Computed values

crystal, symmetry, case, theory, remark, result, experiment
LiCuTi4S8, F-43m, -2% uniaxial strain along [111], WC, doubtful, N(E) within ~0.4 eV of E_F 0.483 states/eV per atom, -
GeSi₉C₂, Pm, -1% uniaxial strain along [100], PBE+D3, -, N(E) within ~0.4 eV of E_F 0.083 states/eV per atom, -
TiVO4, P-421m, +1% uniaxial strain along [110], PBEsol, -, N(E) within ~0.4 eV of E_F 0.391 states/eV per atom; spin polarization near E_F 80.63 %; highest spin magnetic moment among all atomic sites 0.765 μB; strain energy 1.212 meV atom⁻¹; σ_uniaxial (tensile > 0) 3.668 GPa, -
4Hb-tantalum(IV) sulfide, P6₃/mmc, on the lattice of TaSe2, PBEsol, -, N(E) within ~0.4 eV of E_F 0.558 states/eV per atom, -
Ta₂WC₃, C2/m, at 10 GPa, r2SCAN, -, N(E) within ~0.4 eV of E_F 0.340 states/eV per atom, -
pyrite-type iridium ditelluride, -, -1.5% uniaxial strain along [111], PBE, -, N(E) within ~0.4 eV of E_F 0.666 states/eV per atom; strain energy 2.074 meV atom⁻¹; σ_uniaxial (tensile > 0) -1.896 GPa, -
Co₄Ge₇Si, C2, +0.75% uniaxial strain along [100], PBE, -, N(E) within ~0.4 eV of E_F 0.427 states/eV per atom; strain energy 0.370 meV atom⁻¹; σ_uniaxial (tensile > 0) 1.386 GPa, -
Hf₅CuSn₃, P6₃/mcm, +2.4% uniaxial strain along [0001], PBEsol, -, N(E) within ~0.4 eV of E_F 0.729 states/eV per atom; strain energy 7.157 meV atom⁻¹; σ_uniaxial (tensile > 0) 4.808 GPa, -
Co3Sn2S2, R-3m, spins alternating (0001) planes, PBEsol, -, N(E) within ~0.4 eV of E_F 0.572 states/eV per atom; highest spin magnetic moment among all atomic sites 0.146 μB; total energy with respect to the ferromagnetically initialised solution 7.60 meV per Co atom, "Co3Sn2S2 (rhombohedral shandite, R-3m): ordered moment 0.3 μB (for Co, earlier transport measurements as cited)"
L11 CoPt, R-3m, no spin, PBEsol, -, N(E) within ~0.4 eV of E_F 2.141 states/eV per atom; total energy with respect to the ferromagnetically initialised solution 326.4 meV per Co atom, -
spinel trinickel tetrasulfide, -, +3% uniaxial strain along [111], rev-vdW-DF2, -, N(E) within ~0.4 eV of E_F 0.636 states/eV per atom, -
TaNbN₂, P3m1, at 10 GPa, r2SCAN, -, N(E) within ~0.4 eV of E_F 0.261 states/eV per atom, -
Ge₅C₇, P3m1, -, GFN1-xTB (tight binding), -, N(E) within ~0.4 eV of E_F 0.181 states/eV per atom, -
Co2Ni6Si3Ge, P3m1, at 15 GPa, PBE, -, N(E) within ~0.4 eV of E_F 0.589 states/eV per atom, -
RhCoAs, Pnma, +3.6% uniaxial strain along [010], r2SCAN, -, N(E) within ~0.4 eV of E_F 0.629 states/eV per atom; spin polarization near E_F -46.37 %; highest spin magnetic moment among all atomic sites 0.866 μB, -
beta-pyrochlore CsOs₂O₆, -, "+3% biaxial strain in the (001) plane, other dimensions held", PBE, -, N(E) within ~0.4 eV of E_F 0.677 states/eV per atom; strain energy 25.37 meV atom⁻¹; half-trace of the in-plane stress tensor (compression negative) 8.452 GPa, -
Ti2Cr2AlN3, P63mc, -, optB88-vdW, -, N(E) within ~0.4 eV of E_F 0.474 states/eV per atom; spin polarization near E_F 13.63 %; highest spin magnetic moment among all atomic sites 2.243 μB, -
PdCu₇In₄, P-3m1, -, PBEsol, -, N(E) within ~0.4 eV of E_F 0.230 states/eV per atom, -
Au2O3F, R-3m, -, PBEsol, doubtful, N(E) within ~0.4 eV of E_F 0.903 states/eV per atom, -
MoCoAl₁₀, R-3, +2.4% biaxial strain in the (0001) plane, PBEsol, -, N(E) within ~0.4 eV of E_F 0.469 states/eV per atom; strain energy 9.085 meV atom⁻¹; half-trace of the in-plane stress tensor (compression negative) 3.899 GPa, -
Sn₄S₅Se₂Te, Cm, +1.5% biaxial strain in the (001) plane, PBEsol, -, N(E) within ~0.4 eV of E_F 0.120 states/eV per atom; strain energy 2.869 meV atom⁻¹; half-trace of the in-plane stress tensor (compression negative) 1.236 GPa, -
Ag₇In₅, Imm2, "+2.4% uniaxial strain along [100], other dimensions held", revTPSS, -, N(E) within ~0.4 eV of E_F 0.264 states/eV per atom, -
InB₂N₃, P6₃/mmc, -, LDA, -, N(E) within ~0.4 eV of E_F 0.105 states/eV per atom, -
NbSi₅C₆, P3m1, -, r²SCAN+rVV10, -, N(E) within ~0.4 eV of E_F 0.212 states/eV per atom, -